DFT results

rutile manganese(IV) oxide; r²SCAN+U; maximum on-site magnetic moment 2.52 μ_B; spontaneous magnetization 0.00 T; energy by which FM order is favored over the best competing order -30.4 meV per magnetic atom [lab value: ordered moment 2.34 μB (for Mn)]
Be1 C1 N2 in R3m; r²SCAN+rVV10; density 2.28 g/cm3; decomposition energy ΔEd (compound minus competing phases) 58 meV atom⁻¹; E_coh 5.81 eV/atom
Pb2SbTe2 in R-3m; r²SCAN+rVV10; density 7.94 g/cm3; decomposition energy ΔEd (compound minus competing phases) 56 meV atom⁻¹; E_coh 3.14 eV/atom
Au1 Ba1 P1 in P6_3/mmc; r²SCAN+rVV10; E_form -1.0 eV/atom
K1 Nb3 O10 Ra2 in Cmc2_1; HSE06; calculated electronic band gap 4.1 eV
Mg(BrO3)2 in R-3; r²SCAN; volume 15 Å3/atom
Gd1 P1 Pt1 in P-6m2; PBEsol; Hubbard-I promotion energy of an f electron into empty conduction states 7.9 eV
Au3 Cs3 Sb2 in R-3m; r²SCAN; static relative permittivity 14